- HfTa2O6F2 (Cm), gap: HSE06, wavelength: 589, thickness: 500: r2SCAN with independent particles and HSE06's gap, where absorption reaches 1 per μm (remark: by direct transitions alone, 0.69 eV above the indirect gap) absorption onset (α = 1 μm⁻¹) 5.40 eV
- Na4EuTe3 (I4/mcm): PBE net magnetic moment μ 0.86 μ_B/atom
- ScIrInAl4 (P4/mmm): r²SCAN K0 109 GPa
- LiBiO2 (P4mm): HSE06 calculated direct gap Eg^dir 2.56 eV
- KAl(SO4)2 (P-3m1): TASK calculated Eg^dir − Eg (TASK) 0.05 eV
- Fe3Br5F2 (P2/m): r2SCAN+U+rVV10 calculated direct gap Eg^dir 1.36 eV
- La3CuSnS7 (P63): r²SCAN calculated band-gap energy 2.11 eV
- TlTeS2 (C2/m): PBE calculated band-gap energy 0.00 eV
- FeTaO4 (C2/m): r2SCAN+U maximum spin polarization of the current over all directions 0.0 %, maximum altermagnetic splitting ΔE_max 0.00 eV, mean altermagnetic spin-splitting energy ⟨ΔE⟩ 0.000 eV
- Ti3Ni4Sb4 (I-42m): HSE06 calculated band-gap energy 0.82 eV
- CsCdAlTe3 (C2221): r²SCAN heat of formation -0.80 eV per atom
- Ba2PdP2 (Immm): r²SCAN net magnetic moment μ 0.00 μ_B/atom
- Si2H6S (P42nm): r2SCAN+D4 mean atomic volume 15.5 A^3/atom; vs measured: Si2H6S (Pbcn): volume = 14.48 Å³/atom (diffraction)
- Ta5GeC4 (R3m): r²SCAN calculated density 13.86 g/cm³, E_hull (compound itself excluded from the hull) 40 meV atom⁻¹, E_coh per atom 8.02 eV per atom, DOS at the Fermi level 0.32 per eV per atom
- Pb2NiF6 (I4/mmm): r²SCAN calculated direct gap Eg^dir 3.11 eV
- Tl3CaBr5 (Pnma), spin polarisation off: r2SCAN+rVV10 calculated band-gap energy 3.21 eV